DFT results

HfV₂N₃ in P2/c, monoclinic | r2SCAN | atomic volume 10 Å3/atom
S8O in P21 | r2SCAN+D4 | atomic volume 24 Å3/atom [expt.: S8O (Pca21): volume = 23.66 Å³/atom (diffraction)]
MnB₂O₄ in I4̄, tetragonal | r2SCAN+U | atomic volume 9 Å3/atom
Rb2TlGaTe4 in I-42m | r2SCAN | atomic volume 37 Å3/atom